Calculated properties

In the lab, unstrained RhSb2 (P21/c) shows a volume of 21.58 Å³/atom (diffraction). When RhSb2 (P21/c) (-2.4% uniaxial strain along [100]) is calculated with DFT (PBEsol), the V/N is 21.4 Å³ per atom.
When layered perovskite Sr₂RuO₄ (pressurized to 10 GPa) is calculated with MS1, the density of electronic states g(E) within roughly 0.2 eV on either side of the Fermi level is 0.454 states/eV per atom.